DFT results

formula, space group, system, theory, remark, result, expt.
HgLuSn, #216, -, r2SCAN meta-GGA, -, DOS within ~0.2 eV of E_F 0.577 states/eV per atom; average Fermi velocity 6.221 10⁵ m/s, -
NRuW, #129, in the ZrWN lattice, PW91, -, DOS within ~0.2 eV of E_F 0.962 states/eV per atom, -
β-brass (CuZn), Pm-3m, "+2% biaxial strain in the (111) plane, other dimensions held", r2SCAN meta-GGA, -, "DOS within ~0.2 eV of E_F 0.238 states/eV per atom; average Fermi velocity 13.36 10⁵ m/s; isotropically averaged Drude plasma energy 9.828 eV; basal-plane Drude plasma energy ħω_p 9.815 eV; Drude plasma energy ħω_p along the c axis 9.854 eV; product of resistivity and electron mean free path, averaged over directions 7.176 10⁻¹⁶ Ω m²", -
CuRh, #156, -, DFT-LDA, -, DOS within ~0.2 eV of E_F 1.002 states/eV per atom; average Fermi velocity 3.533 10⁵ m/s, -
fcc Ir, Fm-3m, at 5 GPa, r2SCAN meta-GGA, -, "DOS within ~0.2 eV of E_F 0.858 states/eV per atom; average Fermi velocity 8.321 10⁵ m/s; isotropically averaged Drude plasma energy 10.91 eV; product of resistivity and electron mean free path, averaged over directions 3.708 10⁻¹⁶ Ω m²", "Ir (Fm-3m): product of resistivity and mean free path 3.8 10⁻¹⁶ Ω m² (film, 295 K, by Fuchs' model, Fuchs-Sondheimer fit of resistivity against thickness)"
Cu₂Mg, #191, -, DFT (PBEsol), -, DOS within ~0.2 eV of E_F 0.339 states/eV per atom; average Fermi velocity 10.22 10⁵ m/s; Hill shear modulus 41.00 GPa; Young's modulus E in the Hill approximation 107.5 GPa; C11 185.5 GPa; C12 87.65 GPa, Cu2Mg (Fd-3m): shear modulus 36 GPa (Voigt average from measured stiffnesses)
NiAs-type CuSn, #194, "(0001) biaxial strain, ε = +1.2%", r2SCAN meta-GGA, -, "DOS within ~0.2 eV of E_F 0.300 states/eV per atom; average Fermi velocity 11.74 10⁵ m/s; isotropically averaged Drude plasma energy 8.249 eV; basal-plane Drude plasma energy ħω_p 8.561 eV; Drude plasma energy ħω_p along the c axis 7.587 eV; product of resistivity and electron mean free path, averaged over directions 9.184 10⁻¹⁶ Ω m²", -
TaNbMo, P3m1, -, optB88-vdW, -, DOS within ~0.2 eV of E_F 0.925 states/eV per atom, -
HfIr3, Pm-3m, -, DFT (PBE), -, DOS within ~0.2 eV of E_F 0.677 states/eV per atom; average Fermi velocity 5.064 10⁵ m/s, -
Cu₃Ni, #221, in the PtCu₃ lattice, DFT (PBE), doubtful, DOS within ~0.2 eV of E_F 0.621 states/eV per atom; average Fermi velocity 3.755 10⁵ m/s, -
C₂MoTa, #164, -, DFT (PBEsol), -, DOS within ~0.2 eV of E_F 0.554 states/eV per atom; average Fermi velocity 3.977 10⁵ m/s; Hill shear modulus 203.0 GPa; Young's modulus E in the Hill approximation 506.5 GPa; C11 539.0 GPa; C12 144.8 GPa, -
rock-salt CTi, #225, "(001) biaxial strain, ε = +1.6%", DFT (PBE), -, DOS within ~0.2 eV of E_F 0.149 states/eV per atom, -
B2 RhY, #221, -, revPBE, doubtful, DOS within ~0.2 eV of E_F 0.384 states/eV per atom; average Fermi velocity 3.960 10⁵ m/s, -
Al₂C₂HfTa₃, #156, in the HfZr₃Al₂C₂ lattice, DFT (PBEsol), -, DOS within ~0.2 eV of E_F 0.418 states/eV per atom, -
CsCl-type CaTl, -, -, optB88-vdW, -, DOS within ~0.2 eV of E_F 0.494 states/eV per atom; average Fermi velocity 9.126 10⁵ m/s, -
AlN₂Ta, #156, -, DFT (PBE), -, DOS within ~0.2 eV of E_F 0.510 states/eV per atom; average Fermi velocity 3.054 10⁵ m/s, -
CN₂Nb₂Ta, #156, -, DFT (PBE), -, DOS within ~0.2 eV of E_F 0.416 states/eV per atom, -
AlCuRu, #107, in the NiCuAl lattice, DFT (PBEsol), -, "DOS within ~0.2 eV of E_F 0.910 states/eV per atom; average Fermi velocity 3.098 10⁵ m/s; isotropically averaged Drude plasma energy 5.113 eV; basal-plane Drude plasma energy ħω_p 5.379 eV; Drude plasma energy ħω_p along the c axis 4.534 eV; product of resistivity and electron mean free path, averaged over directions 7.070 10⁻¹⁶ Ω m²", -
AlB₃P₄, #156, -, rSCAN, -, DOS within ~0.2 eV of E_F 0.091 states/eV per atom, -
diamond cubic Sn, -, -2.4% axial strain along [110] at fixed cross-section, SCAN, -, DOS within ~0.2 eV of E_F 0.073 states/eV per atom, -
LiIrAl2, Fm-3m, on the lattice of LiIrGa2, LAK, -, DOS within ~0.2 eV of E_F 0.372 states/eV per atom; average Fermi velocity 8.149 10⁵ m/s, -
HfSiW, #156, -, r2SCAN meta-GGA, -, DOS within ~0.2 eV of E_F 0.431 states/eV per atom; average Fermi velocity 3.471 10⁵ m/s; Hill shear modulus 33.72 GPa; Young's modulus E in the Hill approximation 94.57 GPa; C11 206.1 GPa; C12 119.0 GPa, -
YP6, Pm-3m, -, DFT (PBEsol), doubtful, DOS within ~0.2 eV of E_F 0.617 states/eV per atom, -
CSi, #194, -, r2SCAN meta-GGA, -, DOS within ~0.2 eV of E_F 0.074 states/eV per atom; E − E_WZ 856.7 meV/atom, -